Computed values

tetragonal SrSnO3 [I4/mcm] | MACE-MPA-0 (machine-learned potential) | formation enthalpy: -2.38 eV/atom
monoclinic B3P2As [Cm] | MACE-MPA-0 (machine-learned potential) | bulk modulus K: 161 GPa
trigonal silver copper chloride (AgCuCl2) [P3m1] | GFN1-xTB (tight binding) | elastic tensor component C33: 81.34 GPa | elastic tensor component C44: 6.41 GPa
rhombohedral ordered TlCl0.5Br0.5 [R-3m] | PBEsol (remark: doubtful) | effective mass of electrons: 0.30 m_e
MgZn2O3 [P3m1], -1.5% biaxial strain in the (10-10) plane | HSE06@PBE | calculated Eg^dir: 2.878 eV; vs measured: MgZn2O3 (alloy, P63mc): band gap = 3.99 eV (film, optical transmission)
cubic MnZn3 intermetallic [Pm-3m] | PBEsol (remark: not the ground state) | bulk modulus K: 103 GPa
β-Sn3N4 | PBEsol (remark: doubtful: the gap is so narrow that the bands may be crossed or inverted) | calculated Eg^dir: 0.105 eV; vs measured: Sn3N4 (Fd-3m): band gap = 1.6 eV (powder, soft X-ray absorption and emission spectroscopy)
hexagonal molybdenum tantalum selenide (MoTaSe4) [P-6m2] | PBE+D3(BJ) | D_calc: 7.987 g/cm³ | average nearest-neighbor distance: 2.562 Å | lattice constant a: 3.354 Å | lattice parameter c: 12.65 Å | average distance from the Ta site to its 6 nearest neighbors: 2.581 Å